* Cl4 Li1 Tl1 in C2/m, #12, two-dimensional crystal, 3-layer: optB86b-vdW electron affinity (EA) 5.9 eV
* Rb2NaMnH6 in P-3m1, (11-20) surface, 8.9 Å film: HISS electron affinity (EA) 1.6 eV
* Br1 O4 Rb1(1 0 0) surface in Pnma, #62, 9.4 Å slab: N12-SX electron affinity (EA) 2.7 eV
* Ge1 Si5(0 0 1) surface in P2/c, #13, hydrogen-terminated film, 12.3 Å thick: DFT (r2SCAN) (remark: doubtful: the cells may differ in a second way, such as a distortion that only some of them made, so their differences needn't come from the stated change) electron affinity (EA) 3.8 eV
* Hf1 S2 Se2 Ti1 in Pm, #6, two-dimensional crystal, 2-layer: rMS-RPBEl electron affinity (EA) 5.4 eV
* Rb2AgCl7 in C2/m, (010) surface, 13.7 Å film: DFT-PBEsol electron affinity (EA) 6.1 eV
* Cs2 Pd1 S2(1 0 0) surface in Cmc2$_{1}$, #36, 3.7 Å slab: r²SCAN+D3(BJ) electron affinity (EA) 2.6 eV
* ScSb5Se6Te3, sheet: hybrid DFT (HSE06) (remark: doubtful) electron affinity (EA) 3.8 eV
* C2 Ge2 Si3 Sn1(11$\bar{2}$0) surface in P3m1, #156, 3.6 Å slab: DFT-PBEsol electron affinity (EA) 4.1 eV
* At2 Pb1 in R$\bar{3}$m, #166, two-dimensional crystal, 1 layer thick: DFT (LDA) electron affinity (EA) 4.2 eV
* Sc2 Se3, two-dimensional crystal: TASK electron affinity (EA) 4.5 eV
* S4 Te2 W3 in Cm, #8, two-dimensional crystal, 2-layer: DFT (r2SCAN) (remark: doubtful) electron affinity (EA) 3.2 eV
* LaAl3O6 in C2/c, (001) surface, 10.9 Å film: MS1 electron affinity (EA) 1.9 eV
* Ag1 Sc1 Te2(0 0 1) surface in P$\bar{4}$2$_{1}$m, #113, 4.6 Å slab: mBEEF electron affinity (EA) 4.2 eV
* Br2 O1 Rb4(1 0 0) surface in I4/mmm, #139, 8.1 Å slab: DFT (r2SCAN) electron affinity (EA) 1.4 eV
* Se2 Zr1 in R$\bar{3}$m, #166, two-dimensional crystal, 2-layer: TASK electron affinity (EA) 4.9 eV; vs measured: Se2 Zr1 (P-3m1): electron affinity = 5.02 eV ((001) face, photoemission threshold minus known band gap)